At the DFT-LDA level, ferroelectric lithium tantalate shows a formation energy per atom of -3.15 eV/atom. Measurements on it find a formation enthalpy of -1419.2 kJ/mol (hexagonal, 298 K).
At the WC level, wurtzite boron arsenide ((0001) in-plane biaxial strain of +2%) shows an energy relative to the unstrained structure of 11.91 meV/atom and an average in-plane stress (σxx + σyy)/2 (tensile > 0) of 7.105 GPa.
At the GGA-PBEsol level, TaNb2P3 [I4/mmm] shows a volume of 15.9 A^3/atom.
At the PET-OMat-S (machine-learned potential) level, GeSn2N4 [P21/m] ((001) in-plane biaxial strain of +1%) shows a volume of 15.8 A^3/atom.
According to HSE06@PBE, MgZnS2 [Cm] (+2.4% biaxial strain in the (001) plane, other dimensions held) has a calculated band gap of 3.62 eV.
At the GGA-PBE level, Hf3W2Si3 [P63/mcm] shows a mean density of states in a window of roughly ±0.4 eV centred on EF of 0.493 states/eV per atom.
According to PET-MAD-S 1.6 (machine-learned potential), ZnSnPAs [I212121] (remark: without LO-TO splitting) has a highest phonon wavenumber at q = 0 (without LO–TO splitting) of 320 cm^-1.
At the PBE+D3 level, MgZnTe2 [P3m1] (-1.2% biaxial strain in the (0001) plane) shows a me* of 0.13 m_e.
At the GGA-PBEsol level, Ba2SrTi3O9 [Cmmm] ((001) in-plane biaxial strain of -1%) shows a volume of 12.1 A^3/atom.
At the GGA-PBE level, magnesium silicon nitride (MgSiN2) [P3m1] shows a calculated band gap of 1.45 eV. In experiments on MgSiN2 (wurtzite-type superstructure, orthorhombic, Pna21), the band gap is 5.6 eV (powder, X-ray absorption and emission spectroscopy).
According to GGA-PBEsol, InGa2N3 [P3m1] ((0001) in-plane biaxial strain of +1%) has a volume of 12.9 A^3/atom.
At the HSE level, ScInAl2O6 [R3] ((11-20) in-plane biaxial strain of -2%) shows a calculated band gap of 5.21 eV.